First-principles data

r²SCAN run on CaZn7O8 in No. 156 finished: computed smallest direct gap = 1.554 eV
HSE06 run on MgGePAs in No. 24, in the MgSnPAs lattice finished: computed smallest direct gap = 1.309 eV
MVS run on YAlN2 in No. 156, under uniaxial strain of +3% in the [1-100] direction, other dimensions fixed finished: computed smallest direct gap = 2.948 eV
TASK run on LiYS2 in No. 164 finished: computed smallest direct gap = 3.731 eV
r2SCAN+rVV10 run on NaBiS2 (sodium bismuth disulfide) in No. 6 finished: computed smallest direct gap = 0.510 eV [experiment: NaBiS2 (alloy, Fm-3m): band gap 1.4 eV (nanostructure, optical absorption)]
LDA run on ordered Mo0.5W0.5Se1.5Te0.5 in No. 156 finished: computed smallest direct gap = 1.365 eV
HSE06+D3(BJ) run on tungstenite (tungsten(IV) sulfide) in No. 194, +1.5% (0001) biaxial strain finished: computed smallest direct gap = 2.026 eV [experiment: WS2 (P63/mmc): smallest direct gap 1.97 eV (roughly, as the A exciton's energy, at an unstated temperature, by spectroscopic ellipsometry, on exfoliated multilayer flakes)]
PBEsol+D3 run on ordered Cd0.25Zn0.75Se0.25Te0.75 in No. 38, +1% (010) biaxial strain finished: computed smallest direct gap = 0.657 eV
r2SCAN+D3(BJ) run on Sr3Al2As4 in No. 15, -0.75% (100) biaxial strain finished: computed smallest direct gap = 1.514 eV
HSE06 run on NaNCO in Cmcm finished: computed smallest direct gap = 6.344 eV
revTPSS run on RbKCaH4 in No. 107 finished: computed smallest direct gap = 3.913 eV
HSE06 run on AgLiCu2Br4 in I222, on the lattice of KLiCu2Br4 finished: computed smallest direct gap = 2.921 eV
HSE06 run on KPN2 in No. 227, in the RbPN2 lattice finished: computed smallest direct gap = 3.767 eV
PBEsol0 run on FrNa4Br5 in No. 71 finished: computed smallest direct gap = 5.460 eV
B3PW91 run on ScIn4N5 in I-4m2 finished: computed smallest direct gap = 1.581 eV
HSE06 run on LaAgMo2O8 (silver lanthanum double molybdate) in No. 82, +3% (001) biaxial strain finished: computed smallest direct gap = 4.087 eV